Crystal; Symmetry; System; Theory; Result; expt.
Eu2Ni2SiC; Immm, no. 71; -; DFT (r2SCAN); total magnetic moment per atom 0.00 μB per atom; -
(11-2)-oriented Fe8Co2Si surface; C2/m, no. 12; -; DFT (r2SCAN); surface energy 2.68 J/m^2; -
Lu3TaO7; C2221; -; Boltzmann equation in r²SCAN; "fraction of the phonon thermal conductivity carried by interband tunneling at 300 K (r2SCAN BTE) 29.54 %; lattice thermal conductivity anisotropy ratio κ_max/κ_min at 300 K (BTE, r2SCAN) 1.46; lattice thermal conductivity along the least conductive direction at 300 K (BTE, r2SCAN) 1.81 W/mK; mean relative phonon linewidth at 300 K (BTE, r2SCAN) 4.33 %; average lattice thermal conductivity at 300 K (r2SCAN) 2.15 W/mK"; -
NaLaSe4; P4/nbm, no. 125; -; r²SCAN's bands fitted to HSE06's (with spin-orbit coupling); SOC-included HSE06 gap of the input bands 1.44 eV; -
Y4ThAs5; I4/m, no. 87; -; DFT (r2SCAN); atomic volume 25.2 A^3/atom; -
Mo2As3P; Cm; gap: HSE06, wavelength: 365, period: 100, width: 30, height: 200; Meep, on r²SCAN; transmittance of the wire-grid polarizer at 365 nm 44 %; -
(0001)-oriented NaAsTeO6 surface; P-31c, no. 163; -; DFT (r2SCAN); surface energy 0.41 J/m^2; -
Pd6Se; Pnma; -; DFT (r2SCAN); "mean interband contribution to Im ε between 800 and 2500 nm 43.0; average C_abs/V of a small sphere in water (λ = 700–1350 nm) 4.9 μm² per μm³; average C_abs/V of a small sphere in water (λ = 400–700 nm) 15.6 μm² per μm³"; -
Cd3Ti2O7; Cmc21; temperature: 300, mass of: Cd, mass: 65.4; Boltzmann equation in r²SCAN, with Cd's mass set to 65.4; "off-diagonal share of the phonon thermal conductivity at 300 K from r2SCAN Boltzmann transport with one atomic species assigned a different mass 30.96 %; Γ_4ph/Γ_total of heat-carrying phonons at 300 K (r2SCAN, BTE, mass of one element changed) 11.1 %; phonon mean free path at 50% cumulative lattice thermal conductivity at 300 K (BTE, r2SCAN, one element's mass changed) 25.3 nm; κL along a at 300 K (BTE, r2SCAN, one element's mass modified) 2.80 W/mK; b-direction κph at 300 K from the Peierls–Boltzmann equation at the r²SCAN level, with one element assigned a different atomic mass 2.81 W/mK; r²SCAN Boltzmann transport lattice thermal conductivity κ_lat along c at 300 K with an artificial mass for one element 2.76 W/mK"; -
Nb3MoS8; Pm, no. 6; -; optB86b-vdW; total magnetic moment per atom 0.00 μB per atom; -
TaNb4C4; I4/m, no. 87; -; Eliashberg theory (on r²SCAN's linear response, with PBEsol's spin-orbit correction); "r2SCAN superconducting coherence length in the clean limit, including any spin-orbit correction 84 nm; r2SCAN λ⟨ω²⟩ with spin-orbit correction where applied 1152 meV²; logarithmic average phonon frequency ω_log in r2SCAN, including any spin-orbit correction 29.9 meV"; -
(114)-oriented Li3IrIn4 surface; I4/mmm, no. 139; -; r²SCAN+rVV10; workfunction 3.64 eV; -
(010)-oriented MgTi4N5 surface; Immm, no. 71; -; DFT (r2SCAN); surface energy 1.43 J/m^2; -
Nb3Ga2; P4/mbm, no. 127; -; DFT (r2SCAN); atomic volume 16.7 A^3/atom; volume 16.77 Å³/atom (diffraction)
LiCuGe; P-6m2; -; DFT (r2SCAN); "rms Fermi velocity 9.79 10⁵ m/s; ωp,a 6.32 eV; intraband plasma frequency for b-axis polarisation 6.32 eV; plasma frequency for light polarized along c 7.74 eV"; -
Sr2Ca2Bi2O; I4/mmm; gap: HSE06, wavelength: 248, thickness: 500; r²SCAN with independent particles and HSE06's gap, at long wavelengths; "n(0) (IPA) 2.86; Δn(ω→0) in the IPA 0.097"; -